* NiB [Cmcm]: optB86b-vdW ΔEf -0.2 eV per atom [measured: formation enthalpy -46.4 kJ/mol (orthorhombic, 298 K)]
* Li4GeS4 [Pnma]: vdW-DF3-opt2 ΔEf -1.1 eV per atom
* monoclinic CrS: BEEF-vdW, with its ensemble's spread ΔEf -0.6 eV per atom [measured: formation enthalpy -155.6 kJ/mol (monoclinic, 298 K)]
* L10 RhTi: AM05 ΔEf -0.7 eV per atom [measured: RhTi (phase not stated): formation enthalpy -143 kJ/mol (calorimetry at 1400 K, high-temperature mixing calorimetry)]
* Heusler SnMnCo2: PET-OMat (a learned potential that was trained on PBE), at its own relaxed structure and not DFT's ΔEf -0.1 eV per atom [measured: formation enthalpy -62.41 kJ/mol (powder, 298 K, high-temperature direct synthesis calorimetry)]
* hexagonal Mo3Fe2O8 [#186]: LAK ΔEf -2.0 eV per atom
* L21 SnHfRu2: vdW-DF3-opt2 ΔEf -0.6 eV per atom
* 1T-ZrSe2 [#164]: r2SCAN0 ΔEf -1.7 eV per atom